SrSi2 (strontium silicide) in #194 by DFT (PBEsol) → ρab (phonon-limited, 300 K) 23.61 micro-ohm cm, ρph(300 K) along c 50.98 micro-ohm cm, electron-phonon coupling constant λ 0.579, 300 K electron mean free path 5.863 nm
CaAgGeSi2 in I4mm by DFT (PBEsol) (remark: doubtful) → ρab (phonon-limited, 300 K) 25.78 micro-ohm cm, ρph(300 K) along c 119.5 micro-ohm cm, electron-phonon coupling constant λ 0.901, 300 K electron mean free path 5.597 nm
intermetallic MoPtNi2 in #139 by DFT (r2SCAN) → ρab (phonon-limited, 300 K) 13.19 micro-ohm cm, ρph(300 K) along c 53.91 micro-ohm cm, electron-phonon coupling constant λ 0.382, 300 K electron mean free path 5.290 nm
V2AlC (vanadium aluminum carbide) in #166 by DFT (r2SCAN) → ρab (phonon-limited, 300 K) 43.49 micro-ohm cm, ρph(300 K) along c 51.09 micro-ohm cm, electron-phonon coupling constant λ 0.690, 300 K electron mean free path 2.610 nm; vs experiment: V2AlC (MAX phase): resistivity 25 μΩ cm (300 K, residual resistivity ratio 7.1); V2AlC (P63/mmc): resistivity 80 μΩ cm (polycrystal, 295 K, four-probe)
intermetallic MgZr2Sn in #139 by DFT (r2SCAN) → ρab (phonon-limited, 300 K) 13.20 micro-ohm cm, ρph(300 K) along c 58.44 micro-ohm cm, electron-phonon coupling constant λ 0.252, 300 K electron mean free path 10.06 nm
intermetallic Nb4WMo in #164 by DFT (r2SCAN) → ρab (phonon-limited, 300 K) 11.20 micro-ohm cm, ρph(300 K) along c 11.15 micro-ohm cm, electron-phonon coupling constant λ 0.623, 300 K electron mean free path 6.174 nm
PtAl4 in R-3m by DFT (r2SCAN) → ρab (phonon-limited, 300 K) 7.205 micro-ohm cm, ρph(300 K) along c 7.219 micro-ohm cm, electron-phonon coupling constant λ 0.444, 300 K electron mean free path 14.25 nm
intermetallic Rh2In2Sn in #164 by DFT (r2SCAN) → ρab (phonon-limited, 300 K) 9.809 micro-ohm cm, ρph(300 K) along c 15.17 micro-ohm cm, electron-phonon coupling constant λ 0.263, 300 K electron mean free path 11.82 nm
intermetallic AlZr6Sn in #187 by DFT (r2SCAN) → ρab (phonon-limited, 300 K) 119.3 micro-ohm cm, ρph(300 K) along c 38.97 micro-ohm cm, electron-phonon coupling constant λ 0.449, 300 K electron mean free path 3.772 nm
intermetallic Ti2VPt in #123 by DFT (r2SCAN) → ρab (phonon-limited, 300 K) 17.63 micro-ohm cm, ρph(300 K) along c 34.33 micro-ohm cm, electron-phonon coupling constant λ 0.490, 300 K electron mean free path 4.427 nm
intermetallic MgRhCu2 in #119, at the lattice parameters of MgAgCu2 by DFT (r2SCAN) → ρab (phonon-limited, 300 K) 14.65 micro-ohm cm, ρph(300 K) along c 12.00 micro-ohm cm, electron-phonon coupling constant λ 0.285, 300 K electron mean free path 8.454 nm
intermetallic Cu5Sn in #155 by DFT (PBEsol) → ρab (phonon-limited, 300 K) 7.035 micro-ohm cm, ρph(300 K) along c 7.261 micro-ohm cm, electron-phonon coupling constant λ 0.281, 300 K electron mean free path 15.63 nm; vs experiment: Cu5Sn (phase not stated): resistivity 27.5 μΩ cm (298 K)
ScRhCuSi2 (scandium rhodium copper silicide) in #119 by DFT (r2SCAN) → ρab (phonon-limited, 300 K) 31.32 micro-ohm cm, ρph(300 K) along c 15.76 micro-ohm cm, electron-phonon coupling constant λ 0.451, 300 K electron mean free path 4.887 nm
ZrNbCSi in #164, at the lattice parameters of ZrNbCGe by DFT (PBEsol) → ρab (phonon-limited, 300 K) 22.47 micro-ohm cm, ρph(300 K) along c 35.14 micro-ohm cm, electron-phonon coupling constant λ 0.402, 300 K electron mean free path 6.793 nm
WP in P63/mmc, started as NiAs type by DFT (r2SCAN) → ρab (phonon-limited, 300 K) 27.92 micro-ohm cm, ρph(300 K) along c 12.83 micro-ohm cm, electron-phonon coupling constant λ 0.618, 300 K electron mean free path 5.497 nm; vs experiment: WP (Pnma): electron–phonon coupling constant 0.453 (single crystal, by McMillan's formula, McMillan formula); WP (orthorhombic MnP-type (B31), Pnma): resistivity 40 μΩ cm (single crystal, 295 K, four-probe resistivity)
intermetallic CaPt2Zn3 in #191 by DFT (r2SCAN) → ρab (phonon-limited, 300 K) 17.57 micro-ohm cm, ρph(300 K) along c 5.178 micro-ohm cm, electron-phonon coupling constant λ 0.350, 300 K electron mean free path 12.09 nm
intermetallic BaAg2Ga in #166 by DFT (PBEsol) (remark: doubtful) → ρab (phonon-limited, 300 K) 57.73 micro-ohm cm, ρph(300 K) along c 526.4 micro-ohm cm, electron-phonon coupling constant λ 2.475, 300 K electron mean free path 2.130 nm
LaZrPd2Sb2 (lanthanum zirconium palladium antimonide) in #164 by DFT (r2SCAN) → ρab (phonon-limited, 300 K) 155.9 micro-ohm cm, ρph(300 K) along c 173.5 micro-ohm cm, electron-phonon coupling constant λ 0.874, 300 K electron mean free path 1.681 nm
TiRhZn in P-3m1 by DFT (r2SCAN) → ρab (phonon-limited, 300 K) 37.95 micro-ohm cm, ρph(300 K) along c 53.63 micro-ohm cm, electron-phonon coupling constant λ 0.386, 300 K electron mean free path 5.146 nm
intermetallic Ir4Ga3Zn in #123 by DFT (r2SCAN) → ρab (phonon-limited, 300 K) 4.777 micro-ohm cm, ρph(300 K) along c 5.648 micro-ohm cm, electron-phonon coupling constant λ 0.145, 300 K electron mean free path 36.86 nm
intermetallic CaLaIrCu in #156 by DFT (r2SCAN) → ρab (phonon-limited, 300 K) 90.50 micro-ohm cm, ρph(300 K) along c 15.82 micro-ohm cm, electron-phonon coupling constant λ 0.451, 300 K electron mean free path 5.344 nm
intermetallic HfTaMo2 in #123 by DFT (r2SCAN) → ρab (phonon-limited, 300 K) 15.61 micro-ohm cm, ρph(300 K) along c 16.69 micro-ohm cm, electron-phonon coupling constant λ 0.863, 300 K electron mean free path 4.066 nm
TiZr2Si2 (titanium zirconium silicide) in #127 by DFT (r2SCAN) → ρab (phonon-limited, 300 K) 49.64 micro-ohm cm, ρph(300 K) along c 45.07 micro-ohm cm, electron-phonon coupling constant λ 0.376, 300 K electron mean free path 3.608 nm
Ti3VAl2N2 in P3m1 by DFT (r2SCAN) → ρab (phonon-limited, 300 K) 24.98 micro-ohm cm, ρph(300 K) along c 84.37 micro-ohm cm, electron-phonon coupling constant λ 0.371, 300 K electron mean free path 5.284 nm
Sc4P3Se in #139 by DFT (r2SCAN) → ρab (phonon-limited, 300 K) 14.45 micro-ohm cm, ρph(300 K) along c 16.19 micro-ohm cm, electron-phonon coupling constant λ 0.177, 300 K electron mean free path 15.44 nm
intermetallic LaAu2Cd2 in #139 by DFT (r2SCAN) → ρab (phonon-limited, 300 K) 14.59 micro-ohm cm, ρph(300 K) along c 20.22 micro-ohm cm, electron-phonon coupling constant λ 0.444, 300 K electron mean free path 7.865 nm
Heusler ScPd2Sn in Fm-3m, +3% uniaxial strain along [001], other dimensions held by DFT (PBEsol) → ρab (phonon-limited, 300 K) 63.81 micro-ohm cm, ρph(300 K) along c 59.53 micro-ohm cm, electron-phonon coupling constant λ 0.916, 300 K electron mean free path 2.897 nm; vs experiment: unstrained ScPd2Sn (Fm-3m): electron–phonon coupling constant 0.52 (polycrystal, by McMillan's formula, inverted McMillan formula from Tc and the Debye temperature); unstrained ScPd2Sn (Fm-3m): resistivity 86.38 μΩ cm (polycrystal, 300 K, ac van der Pauw four-probe)
intermetallic Sr2PtRh3 in #166 by DFT (r2SCAN) → ρab (phonon-limited, 300 K) 31.07 micro-ohm cm, ρph(300 K) along c 25.29 micro-ohm cm, electron-phonon coupling constant λ 0.506, 300 K electron mean free path 6.321 nm
intermetallic Ta3In in #123, +1.6% uniaxial deformation along [001] by DFT (r2SCAN) → ρab (phonon-limited, 300 K) 22.43 micro-ohm cm, ρph(300 K) along c 56.86 micro-ohm cm, electron-phonon coupling constant λ 0.347, 300 K electron mean free path 6.338 nm
intermetallic Ti4Rh in #166 by DFT (r2SCAN) → ρab (phonon-limited, 300 K) 56.94 micro-ohm cm, ρph(300 K) along c 72.85 micro-ohm cm, electron-phonon coupling constant λ 0.870, 300 K electron mean free path 2.409 nm
Ti6GaC in R-3 by DFT (r2SCAN) (remark: doubtful) → ρab (phonon-limited, 300 K) 147.9 micro-ohm cm, ρph(300 K) along c 79.30 micro-ohm cm, electron-phonon coupling constant λ 0.526, 300 K electron mean free path 1.980 nm
intermetallic Ru2AgNi in #99 by DFT (r2SCAN) → ρab (phonon-limited, 300 K) 14.10 micro-ohm cm, ρph(300 K) along c 24.23 micro-ohm cm, electron-phonon coupling constant λ 0.531, 300 K electron mean free path 5.434 nm